{"compound": "ordered CdS0.4Se0.6", "space_group": "C2/m", "system": "sheared by +4.5% between the [100] and [010] axes", "method": "PBEsol", "N(E) within ~0.2 eV of E_F [states/eV per atom]": 0.133, "strain energy per atom [meV/atom]": 5.456, "shear stress τ [GPa]": 1.796}
{"compound": "Hf1 O4 Sn1", "space_group": "Cmmm", "system": "+1% strain applied along the [001] axis", "method": "PET-OMat-S (machine-learned potential)", "strain energy per atom [meV/atom]": 1.278, "axial stress under uniaxial loading (tensile positive) [GPa]": 3.198}
{"compound": "KSrCO3F", "space_group": "P-6m2", "system": "+4.5% uniaxial strain along [0001]", "method": "PBEsol", "static k value": 13}
{"compound": "InAl2P3", "space_group": "P3m1", "system": "+1% uniaxial strain along [1-100]", "method": "PBE", "mean transverse strain ε_trans [%]": -0.250}
{"compound": "Al1 B2 In1 N4", "space_group": "Pm", "system": "ε_biax = +2% in the (010) plane", "method": "PBE", "strain energy per atom [meV/atom]": 9.864, "average in-plane normal stress (+ tensile, − compressive) [GPa]": 7.886}
{"compound": "Ca2GeO4", "space_group": "P21/c", "method": "PBEsol", "cell volume per atom [Å³/atom]": 14, "expt.": "Ca2GeO4 (Pnma): volume = 14.46 Å³/atom (295 K, diffraction)"}
{"compound": "Fe2P-type CoNiP", "method": "PET-OMat-S (machine-learned potential)", "formation energy [eV per atom]": -0.5}
{"compound": "Cs2 Nb1 O6 Ta1", "space_group": "Pmm2", "system": "ε_biax = -1.2% in the (001) plane", "method": "WC", "electron effective mass [mₑ]": 0.49}